{"formula": "tetragonal MnFe2Rh", "sg": "I4/mmm", "xc": "r2SCAN meta-GGA", "remark": "doubtful: it relaxed to a cell whose proportions differ from the given one's by over 8%; without LO-TO splitting", "top optical phonon [cm⁻¹]": 265}
{"formula": "trigonal ZrHf2SSe5", "sg": "P3m1", "case": "-0.5% strain applied along the [11-20] axis", "xc": "r²SCAN+rVV10", "remark": "without LO-TO splitting", "top optical phonon [cm⁻¹]": 321}
{"formula": "tetragonal BaSr2Y", "sg": "P4/mmm", "xc": "MACE-MPA-0 (machine-learned potential)", "volume [Å³ per atom]": 49.2}
{"formula": "baddeleyite-type NbNO", "case": "+1.5% equibiaxial strain in (010)", "xc": "HSE06 hybrid DFT", "volume [Å³ per atom]": 10.8, "observed": "unstrained NbNO (P21/c): volume = 10.65 Å³/atom (diffraction)"}
{"formula": "CsLiI2", "sg": "P4/nmm", "case": "-1.5% uniaxial strain along [001]", "xc": "DFT (PBEsol)", "lowest optical phonon at the zone centre (negative if imaginary) [cm⁻¹]": 20.71, "mean electronic relative permittivity": 3.412, "long-wavelength refractive index (mean over directions)": 1.847, "birefringence (extraordinary less ordinary index)": -0.037}
{"formula": "tetragonal Rb2Mg2AsBi", "sg": "P4mm", "xc": "PET-OMat-S (machine-learned potential)", "energy of formation [eV per atom]": -0.52}
{"formula": "YNi2", "sg": "Fd-3m", "case": "on the lattice of CmNi2", "xc": "DFT (PBEsol)", "lowest optical phonon at the zone centre (negative if imaginary) [cm⁻¹]": 134.7}
{"formula": "rhombohedral La6TeS12", "sg": "R-3", "xc": "HSE06 hybrid DFT", "theoretical smallest direct gap [eV]": 0.405}
{"formula": "tetragonal CaRhGe3", "sg": "I4mm", "xc": "DFT (PBEsol)", "density of states within about 0.2 eV of the Fermi level [states/eV per atom]": 0.347, "shear modulus (Hill average) [GPa]": 32.16, "Young's modulus (Hill average) [GPa]": 86.57, "elastic constant C11 [GPa]": 134.1, "elastic constant C12 [GPa]": 62.63, "elastic constant C13 [GPa]": 76.36}
{"formula": "KAgZn3S2O2", "sg": "Cm", "xc": "r2SCAN meta-GGA", "highest zone-centre vibration of the computed cell [cm⁻¹]": 553.8}
{"formula": "rhombohedral BaBi2Al2O7", "sg": "R32", "case": "+0.75% equibiaxial strain in (0001)", "xc": "HSE06 hybrid DFT", "lattice constant a [Å]": 5.566, "lattice constant c [Å]": 24.17, "density [g/cm³]": 5.542, "mean distance to the nearest neighbour [Å]": 1.893, "shortest distance from Bi to its first shell of neighbours [Å]": 2.060, "longest distance from Bi to its first shell of neighbours [Å]": 2.060}
{"formula": "orthorhombic BiInS3", "sg": "Cmc2_1", "xc": "r²SCAN+D3(BJ)", "remark": "without LO-TO splitting", "top optical phonon [cm⁻¹]": 338}
{"formula": "Cs2Al2As2S", "sg": "C2/m", "xc": "DFT (PBEsol)", "lowest optical phonon at the zone centre (negative if imaginary) [cm⁻¹]": 46.44}
{"formula": "LiCo2Ge", "sg": "I4/mmm", "xc": "HISS", "volume [Å³ per atom]": 10.3, "observed": "LiCo2Ge (Fm-3m): volume = 11.41 Å³/atom (diffraction)"}
{"formula": "tetragonal BeSiSb2", "sg": "I-42d", "xc": "r2SCAN meta-GGA", "hole mass (harmonic mean over directions) [m_e]": 0.171}
{"formula": "Cu2In4SbPTe4", "sg": "C222", "xc": "r2SCAN meta-GGA", "energy of formation [eV per atom]": -0.33}
{"formula": "tetragonal CaGaN", "sg": "P4/mmm", "xc": "rev-vdW-DF2", "volume [Å³ per atom]": 16.5, "observed": "CaGaN (P4/nmm): volume = 16.05 Å³/atom (diffraction)"}
{"formula": "monoclinic Ba2GeTe4", "sg": "P2_1/m", "xc": "PET-OMat-S (machine-learned potential)", "remark": "without LO-TO splitting", "top optical phonon [cm⁻¹]": 221}
{"formula": "Zr2Ti2SnSb", "sg": "I4mm", "xc": "HSE12s", "volume [Å³ per atom]": 20.5}
{"formula": "tetragonal LuScZnIn", "sg": "I4/mmm", "case": "+3% biaxial strain parallel to (110), zero out-of-plane strain", "xc": "r2SCAN meta-GGA", "lowest optical phonon at the zone centre (negative if imaginary) [cm⁻¹]": 62.79}
{"formula": "CsKO2Cl", "sg": "Cm", "xc": "DFT (PBEsol)", "remark": "doubtful: the average over energy may be far from the value at the Fermi level itself, and can even change the other way", "density of states within about 0.4 eV of the Fermi level [states/eV per atom]": 1.049}
{"formula": "Cu3Te2", "sg": "P-3m1", "case": "on the lattice of Ag3Te2", "xc": "DFT-LDA", "density of states within about 0.2 eV of the Fermi level [states/eV per atom]": 0.509}
{"formula": "tetragonal NaLiSe", "sg": "P4_2/mmc", "xc": "HSE06 hybrid DFT", "theoretical band gap [eV]": 3.48}
{"formula": "Ti3SSe5", "sg": "P3m1", "case": "at 2 GPa", "xc": "r²SCAN+D3(BJ)", "remark": "without LO-TO splitting", "top optical phonon [cm⁻¹]": 367}
{"formula": "rhombohedral SrLaAsS", "sg": "R3m", "xc": "r2SCAN meta-GGA", "lattice constant a [Å]": 4.356, "lattice constant c [Å]": 21.22, "density [g/cm³]": 4.763, "mean distance to the nearest neighbour [Å]": 3.039, "shortest distance from La to its first shell of neighbours [Å]": 2.995, "longest distance from La to its first shell of neighbours [Å]": 3.059}
{"formula": "Lu2Ga2SiGe3O14", "sg": "C2/m", "xc": "SevenNet-0 (machine-learned potential)", "remark": "doubtful: the cell and its end members may not have kept one structure", "energy of mixing from Lu4SiGe3O14 and Ga4SiGe3O14 in the R-3m structure [meV/atom]": -9.230}
{"formula": "tetragonal SrCu2SiS4", "sg": "I-42m", "case": "+3.6% equibiaxial strain in (001)", "xc": "HISS", "lowest optical phonon at the zone centre (negative if imaginary) [cm⁻¹]": 38.74}
{"formula": "monoclinic CsKCd2OSe2", "sg": "Cm", "xc": "HSE06 hybrid DFT", "theoretical band gap [eV]": 2.41}
{"formula": "Cu2TlAlSeS3", "sg": "P1", "xc": "HSE06 hybrid DFT", "mean electron mass [electron masses]": 0.17}
{"formula": "tetragonal Mg2YAu2", "sg": "I4/mmm", "xc": "DFT (PBEsol)", "volume [Å³ per atom]": 20.9}
{"formula": "rhombohedral Ga3C", "sg": "R-3m", "xc": "LDA (VWN)", "theoretical band gap [eV]": 0.00}
{"formula": "cubic Ru2AlSi", "sg": "Fm-3m", "case": "-0.5% strain applied along the [110] axis", "xc": "mTASK", "density of states within about 0.2 eV of the Fermi level [states/eV per atom]": 0.358, "mean Fermi velocity [10⁵ m/s]": 7.280}